Simulation summary

We ran PBEsol on Zn3Au2Rh [P4/mmm] and found that its cell volume per atom is 14.7 A^3/atom.
We ran BEEF-vdW on a Pb atom occupying a Ga lattice site in ordered CaGa0.5Al0.5 [Cmcm] (1 of 8 replaced) (remark: doubtful: it includes the strain energy of another functional's geometry) and found that its ΔE_sub is 0.31 eV.
We ran r2SCAN on a neutral Br vacancy in argyrodite Li6PO5Br (52-atom cell, chemical potentials of the pure elements) and found that its E_f is 4.69 eV.
We ran LDA on In2VZr3C2 [P3m1] and found that its electronic DOS in a window of about ±0.2 eV centered on the Fermi energy is 0.396 states/eV per atom.
When a neutral Sc vacancy in Al2Sc6N [Fm-3m] (36 atoms per supercell) is calculated with r2SCAN, the electronic DOS in a window of about ±0.4 eV centered on the Fermi energy is 0.809 states/eV per atom.
We ran r²SCAN+rVV10 on the Ni3Pt2Fe3Mn2(110) surface [P4mm] (3.7 Å thick layer) (remark: not the ground state) and found that its electronic DOS in a window of about ±0.2 eV centered on the Fermi energy is 0.586 states/eV per atom and its largest local spin magnetic moment μ_spin is 4.396 Bohr magnetons.
We ran MACE-MPA-0+D3(BJ) (machine-learned potential) on a neutral S vacancy (next to 2 Cd and 2 Pb) in Cd5PbS3Se3 [Cm] (36-atom cell, chemical potentials of the pure elements) and found that its E_f is 1.68 eV.
We ran r2SCAN on a Se atom occupying a S lattice site in a sheet of CoTeS (1 of 12 replaced) and found that its cell length a is 3.374 angstrom, its thickness between the outermost atoms is 2.950 angstrom, its mean dopant–neighbour distance over the 3 closest atoms is 2.356 angstrom and its relative change in area per atom is 0.580 %.
When a Si atom occupying a Sn lattice site in 4H-tin disulfide [P63mc] (1 of 8 replaced) is calculated with r²SCAN+rVV10, the theoretical widest gap in the density of states around EF is 1.365 eV and the theoretical E_LUMO − E_HOMO is 1.365 eV. Experiment gives undoped SnS2 (4-layer polytype, P63mc) a band gap of 2.22 eV (optical absorption).
When Ga substituting for In in CuInTe2 [I-42d] (1 in 8) is calculated with PBEsol, the ΔE_sub is 0.01 eV.
We ran r2SCAN on Bi2LiK2Rb3 [R-3m] and found that its cell volume per atom is 41.8 A^3/atom.
When a neutral Al-on-Sb antisite (site 2 of 5) in AlGa5PSb5 [P1] (24-atom cell, chemical potentials of the pure elements) is calculated with HSE06 (remark: doubtful: it includes the strain energy of another functional's geometry), the E_f is 1.94 eV.